First-principles data

| compound | symmetry | case | theory | computed electronic band gap [eV] | measured |
|---|---|---|---|---|---|
| (101̄0)-oriented D019 Fe₃Ga surface | P6₃/mmc, No. 194 | 13.2 Å film | DFT-HSE06 | 0.00 | - |
| (010)-oriented alumina surface | C2/c, No. 15 | 5.7 Å film | DFT-r2SCAN | 4.06 | bulk Al2O3 (phase not stated): band gap = 8.86 eV |
| ZrRhCuIn intermetallic | F4̄3m, No. 216 | (110) surface plane, 6.8 Å film | DFT-HSE06 | 0.00 | - |
| (100)-oriented Al₅P₂As₃ surface | C2, No. 5 | 8.8 Å film | DFT (LDA) | 0.38 | - |
| MoNiCu2 | P4mm | (110) surface, 7.3 Å film | MS-PBEl | 0.00 | - |
| Zn₅In₂TeSe₇ | Cm, No. 8 | - | DFT-HSE06 | 1.45 | - |
| scandium sulfide Sc₃S₂ | R3̄c, No. 167 | - | r2SCAN+D3(BJ) | 0.00 | - |
| CuNCO | P2₁/m, No. 11 | - | HSE06+D3(BJ) | 3.15 | - |
| lanthanum manganese iron silicide LaMnFeSi₂ | I4̄m2, No. 119 | (100) surface plane, 4.0 Å film | DFT-HSE06 | 0.00 | - |
| ZrCoSi | P4/nmm | (100) surface, 13.0 Å film | DFT-HSE06 | 0.00 | - |
| AgBi2S3F | P21/m | (010) surface, 5.9 Å film | DFT-HSE06 | 1.63 | - |
| IrPd₂Zn₅ intermetallic | I4/mmm, No. 139 | (100) surface plane, 9.7 Å film | DFT-HSE06 | 0.00 | - |
| RuRhZnSn intermetallic | F4̄3m, No. 216 | (110) surface plane, 6.5 Å film | DFT-HSE06 | 0.00 | - |
| Ca₃Ni₂Ga₃ intermetallic | C2/m, No. 12 | (010) surface plane, 10.2 Å film | DFT (LDA) | 0.00 | - |
| Ta5Ru6Cu | Immm | (001) surface, 6.6 Å film | DFT-HSE06 | 0.00 | - |
| RbCuMnTe2 | F222 | - | mBJ | 0.88 | - |
| (100)-oriented Pb₄SnSe₂Te₃ surface | Imm2, No. 44 | 8.9 Å film | HSE12s | 1.19 | - |
| Ca₄Bi₄O₈IBr₃ | Cm, No. 8 | - | r2SCAN0 | 5.23 | - |
| HgPH₃ | P2₁/m, No. 11 | 2D sheet, 2 layers | HISS+SOC | 2.49 | - |
| Tl₂SeI₄ | I4/mmm, No. 139 | - | DFT-HSE06 | 2.04 | - |
| Ni5Ga4Al | P4/mmm | (110) surface, 4.1 Å film | HSEsol | 0.00 | - |
| Au2Ag | Cmcm | - | DFT-HSE06 | 0.00 | - |
| GeRhTe3 | R-3 | sheet, 2 layers | HSE06+D3 | 0.95 | - |
| CoSI | C2/m, No. 12 | - | GW (G₀W₀@PBEsol) | 0.69 | - |
| Sr₂Cu₃Al₆ intermetallic | - | slab cut parallel to the (101̄0) plane, about 13 Å thick (on the ordered crystal's own axes), with Au for the outermost Cu | DFT (LDA) | 0.00 | - |
| Zr₂Ni₄ZnAl intermetallic | P3̄m1, No. 164 | (101̄0) surface plane, 10.5 Å film | DFT-HSE06 | 0.00 | - |
| La₂GeI₂ | P3̄m1, No. 164 | - | HLE17 | 0.82 | - |
| strontium calcium silicide SrCaSi₄ | I4̄m2, No. 119 | (100) surface plane, 6.5 Å film | HSE03+SOC | 0.00 | - |
| CaPd₂In₇ intermetallic | I4/mmm, No. 139 | (100) surface plane, 9.2 Å film | DFT-HSE06 | 0.00 | - |
| MnPd₃Ga₂ intermetallic | P4/mmm, No. 123 | (110) surface plane, 8.9 Å film | DFT-HSE06 | 0.00 | - |
| (100)-oriented nickel antimonate surface | P4₂/mnm, No. 136 | 9.3 Å film | DFT-HSE06 | 2.61 | NiSb2O6 (tetragonal trirutile, P42/mnm): band gap = 3.2 eV (powder, nanostructure, UV-vis absorption) |
| Rh2NiAl4 | R-3m | (0001) surface, 13.3 Å film | DFT-HSE06 | 0.00 | - |